Task: estimate the HSE06@PBE result for P_O (site 1 of 3) in ordered Ge0.25Si0.75O2 [Cmmm] (1 out of 16).
Answer: calculated widest gap near the Fermi level 2.196 eV, calculated gap between filled and empty levels 2.196 eV, net spin moment of the cell 1 μB and largest spin moment on one atom 0.342 μB

Task: estimate the r²SCAN+D3(BJ) result for Cl_O (site 3 of 10) in ScYSiO5 [C2] (1 out of 20).
Answer: calculated widest gap near the Fermi level 4.498 eV and calculated gap between filled and empty levels 0.625 eV

Q: What does DFT-LDA give for Mo_W in cubic WNa2O4 (1 out of 4)?
A: The calculated widest gap near the Fermi level is 4.435 eV and the calculated gap between filled and empty levels is 4.435 eV.

Q: What does DFT (r2SCAN) give for Bi_S in ordered Li2S0.5Se0.5 [R-3m] (1 out of 4) (remark: doubtful)?
A: The calculated widest gap near the Fermi level is 1.163 eV.

Q: What does DFT (PBE) give for TiSiC2 [P3m1]?
A: The calculated widest gap near the Fermi level is 1.117 eV and the calculated gap between filled and empty levels is 1.117 eV.

Task: estimate the HSE06@PBE result for V_O⁰ (next to 3 Al) in sillimanite (Al2SiO5) [Pnma] (32-site supercell).
Answer: calculated widest gap near the Fermi level 4.384 eV and calculated gap between filled and empty levels 4.384 eV
In experiments on undoped Al2SiO5 (Pnma), the band gap is 9.1 eV (single crystal, XPS valence edge plus core-level electron energy loss onset).

Task: estimate the DFT (PBE) result for O_i⁰ in ordered Mg0.5Cd0.5SnO3 [R3] (40-site supercell).
Answer: calculated widest gap near the Fermi level 1.332 eV and calculated gap between filled and empty levels 1.332 eV

Q: What does HSE06@PBE give for SiO2 [P1]?
A: The calculated widest gap near the Fermi level is 7.470 eV and the calculated gap between filled and empty levels is 7.470 eV.
In experiments on SiO2 (amorphous, fused silica), the band gap is 9.0 eV (298 K).

Q: What does SCAN give for rutile SnO2?
A: The calculated widest gap near the Fermi level is 1.495 eV and the calculated gap between filled and empty levels is 1.495 eV.
As measured, it has a band gap of 3.59 eV.

Task: estimate the HSE06@PBE result for Hf_Sn⁰ (next to 6 S) in Sn2HfS5Se [P3m1] (36-site supercell).
Answer: calculated widest gap near the Fermi level 1.016 eV and calculated gap between filled and empty levels 1.016 eV

Task: estimate the HSE06@PBE result for V_O⁰ (3-fold site) in M-TaYO4 (24-site supercell).
Answer: calculated widest gap near the Fermi level 3.448 eV and calculated gap between filled and empty levels 2.322 eV
As measured, undoped TaYO4 (C2/c) has a band gap of 5.0 eV (transmittance).

Task: estimate the DFT (PBE) result for P_Te in ordered Sn0.5Ge0.5Se0.5Te0.5 [R3m] (1 out of 7).
Answer: calculated widest gap near the Fermi level 0.205 eV and calculated gap between filled and empty levels 0.000 eV